First-principles data

* Co$_{4}$WTa$_{5}$ (#123): r²SCAN density of states within about 0.2 eV of the Fermi energy 1.042 states/eV per atom
* AlIn$_{3}$O (#221), on the lattice of Sc3AlO: GGA-PBEsol density of states within about 0.2 eV of the Fermi energy 0.398 states/eV per atom, c$_{11}$ 234.7 GPa, c$_{12}$ 141.0 GPa, c$_{44}$ -11.25 GPa
* Co$_{4}$N (tetracobalt nitride) (#221), +0.75% biaxial strain in the (001) plane: GGA-PBEsol density of states within about 0.2 eV of the Fermi energy 1.334 states/eV per atom, spin polarization ratio near the Fermi energy -79.98 %, maximum site-projected spin moment 1.920 μ_B, strain energy per atom 1.501 meV per atom, average in-plane normal stress (+ tensile, − compressive) 3.747 GPa; vs expt.: Co4N (Pm-3m): ordered moment 1.48 μB (film, for Co, 300 K, XMCD)
* hexagonal hafnium diboride, +3% uniaxial strain along [0001]: r²SCAN density of states within about 0.2 eV of the Fermi energy 0.097 states/eV per atom, strain energy per atom 11.32 meV per atom, uniaxial stress (tension positive) 12.25 GPa
* rock-salt NbC (Fm-3m): LDA density of states within about 0.2 eV of the Fermi energy 0.370 states/eV per atom, average band velocity magnitude at E$_{F}$ 7.998 10⁵ m/s
* SnGa$_{3}$Zn$_{4}$Sr$_{2}$ (#115): TPSS density of states within about 0.2 eV of the Fermi energy 0.351 states/eV per atom
* WSeTe (#156): r2SCAN+rVV10 density of states within about 0.2 eV of the Fermi energy 0.330 states/eV per atom
* Al$_{7}$MgSr$_{2}$ (#115): GGA-PBEsol density of states within about 0.2 eV of the Fermi energy 0.230 states/eV per atom
* Sn$_{3}$Sc$_{4}$Ge (#25), -2% uniaxial strain along [001]: r²SCAN density of states within about 0.2 eV of the Fermi energy 0.545 states/eV per atom, strain energy per atom 5.102 meV per atom, uniaxial stress (tension positive) -3.478 GPa
* RuIr2Si2 (P-3m1): LDA density of states within about 0.2 eV of the Fermi energy 0.540 states/eV per atom
* In3AlSb4 (R-3m): MS-B86bl density of states within about 0.2 eV of the Fermi energy 0.593 states/eV per atom
* Sc3InO (Pm-3m): r²SCAN density of states within about 0.2 eV of the Fermi energy 0.661 states/eV per atom, Hill-averaged shear modulus G$_{H}$ 66.04 GPa, Young's modulus (Voigt–Reuss–Hill average) 163.9 GPa, c$_{11}$ 185.4 GPa, c$_{12}$ 65.64 GPa, c$_{44}$ 70.50 GPa
* orthorhombic strontium molybdenum trioxide, +1.5% uniaxial strain along [001]: HSE12+SOC (remark: doubtful) density of states within about 0.2 eV of the Fermi energy 0.332 states/eV per atom
* ThCr2Si2-type Rh$_{2}$BaAs$_{2}$, +2% uniaxial strain along [001], other dimensions held: WC density of states within about 0.2 eV of the Fermi energy 0.676 states/eV per atom, strain energy per atom 2.630 meV per atom, uniaxial stress (tension positive) 1.949 GPa
* MnAu2Ag6 (P-1), +2% uniaxial strain along [100], other dimensions held: r²SCAN density of states within about 0.2 eV of the Fermi energy 0.302 states/eV per atom, spin polarization ratio near the Fermi energy -12.92 %, maximum site-projected spin moment 4.158 μ_B
* Hg3Ag (Pmm2), on the lattice of Au3Ag: GGA-PBEsol density of states within about 0.2 eV of the Fermi energy 0.228 states/eV per atom
* Ru$_{5}$Nb$_{3}$Ti$_{2}$ (#123), at 10 GPa: r²SCAN density of states within about 0.2 eV of the Fermi energy 0.837 states/eV per atom
* Ni$_{2}$IrW (#139), on the lattice of WCoNi2: GGA-PBEsol density of states within about 0.2 eV of the Fermi energy 0.657 states/eV per atom, average band velocity magnitude at E$_{F}$ 3.960 10⁵ m/s, maximum site-projected spin moment 0.000 μ_B
* Ga$_{3}$InBAs$_{5}$ (#160), at 8 GPa: WC density of states within about 0.2 eV of the Fermi energy 0.028 states/eV per atom
* PtCo$_{2}$ (#8): BEEF-vdW density of states within about 0.2 eV of the Fermi energy 0.925 states/eV per atom, spin polarization ratio near the Fermi energy -70.03 %, maximum site-projected spin moment 1.872 μ_B
* Ni$_{6}$Pd (#166): r²SCAN density of states within about 0.2 eV of the Fermi energy 1.277 states/eV per atom, spin polarization ratio near the Fermi energy -75.94 %, maximum site-projected spin moment 0.812 μ_B
* Ni$_{2}$PdCuMn$_{2}$ (#123), at 4 GPa: LDA density of states within about 0.2 eV of the Fermi energy 0.581 states/eV per atom, spin polarization ratio near the Fermi energy -21.75 %, maximum site-projected spin moment 3.445 μ_B
* AlB2-type MnB2 (P6/mmm): r2SCAN+SOC (remark: not the ground state) density of states within about 0.2 eV of the Fermi energy 0.400 states/eV per atom, maximum site-projected spin moment 2.987 μ_B, largest single-atom μ$_{orb}$ (magnitude) 0.005 μ_B; vs expt.: ordered moment 2.6 μB (powder, for Mn, neutron diffraction)
* TiPd2 (I4/mmm), -3% uniaxial strain along [100]: GGA-PBEsol density of states within about 0.2 eV of the Fermi energy 0.590 states/eV per atom, average band velocity magnitude at E$_{F}$ 3.610 10⁵ m/s, strain energy per atom -5.585 meV per atom, uniaxial stress (tension positive) 2.220 GPa